Calculated properties

BaPdBi<sub>2</sub> [Cmcm] | PET-MAD-S 1.6 (machine-learned potential) | isotropic shear modulus μ (Hill approximation): 16.97 GPa | Young's modulus (Voigt–Reuss–Hill average): 45.88 GPa | polycrystalline Poisson's ratio ν (Hill average): 0.351 | longitudinal wave speed c<sub>L</sub> in a polycrystal: 2.897 km/s | S-wave velocity of the polycrystalline material: 1.387 km/s | θ<sub>D</sub> from the mean sound velocity: 147.6 K
Ba3CaPb2O8 [P-3m1] | MACE-MPA-0 (machine-learned potential) | lowest zone-center optical phonon frequency (negative if imaginary): -132.8 cm^-1
YSCl [Pmmn] | HSE06+D3 | calculated E<sub>g</sub>: 3.96 eV
CdSnAs<sub>2</sub> [Ama2] | r²SCAN+D3(BJ) | electronic density of states near the Fermi level (within about 0.4 eV): 0.097 states/eV per atom
RuOCl<sub>2</sub> [Immm], at a pressure of 2 GPa | optB88-vdW | calculated E<sub>g</sub>: 0.00 eV
FeCo<sub>3</sub>Ni<sub>3</sub> [Cm] | PBEsol+DMFT | largest long-lived d-shell local moment in the paramagnetic state: 1.991 Bohr magnetons | maximum equal-time d-shell moment: 2.470 Bohr magnetons
K2PtF6 [P-3m1] | r2SCAN meta-GGA | volume per atom: 14.6 Å³ per atom [lab value: volume = 14.81 Å³/atom (diffraction)]
Zr<sub>2</sub>Fe<sub>2</sub>GeSb [I-42d] | MACE-MPA-0 (machine-learned potential) | lowest zone-center optical phonon frequency (negative if imaginary): 83.56 cm^-1
MgPbSeTe [Pmm2] | GW (G0W0@PBE) | calculated E<sub>g</sub>: 0.42 eV
Cd<sub>3</sub>SSe<sub>2</sub> [P3m1] | PBE0@PBE | calculated min. direct gap: 2.178 eV
LuPt<sub>2</sub>Al [Fm-3m] | DFT (PBEsol) | heat of formation: -1.04 eV atom⁻¹
Mn<sub>2</sub>ClI<sub>5</sub> [Amm2] | PBEsol+DMFT | largest long-lived d-shell local moment in the paramagnetic state: 4.339 Bohr magnetons | maximum equal-time d-shell moment: 4.427 Bohr magnetons
Ca<sub>5</sub>Bi<sub>2</sub>O<sub>2</sub> [P4/mmm], +3.6% isotropic strain within the (001) plane | MS2 | median optical excitation energy: 3.551 eV | strain energy E<sub>s</sub>: 22.92 meV per atom | average in-plane stress (σ<sub>xx</sub> + σ<sub>yy</sub>)/2 (tensile > 0): 3.899 GPa
IrCu<sub>4</sub>Ag [P3m1], +1% axial strain in the [11-20] direction | DFT-LDA (remark: doubtful: the average over energy may be far from the value at the Fermi level itself, and can even change the other way) | electronic density of states near the Fermi level (within about 0.2 eV): 0.497 states/eV per atom
Ca<sub>2</sub>Ga<sub>2</sub>O<sub>5</sub> [Ima2], +2% isotropic strain within the (001) plane | PBEsol+D3(BJ) | calculated min. direct gap: 1.893 eV
Sr<sub>2</sub>Pt<sub>3</sub>LiAs<sub>4</sub> [P-4m2] | HSE06 hybrid DFT | volume per atom: 19.9 Å³ per atom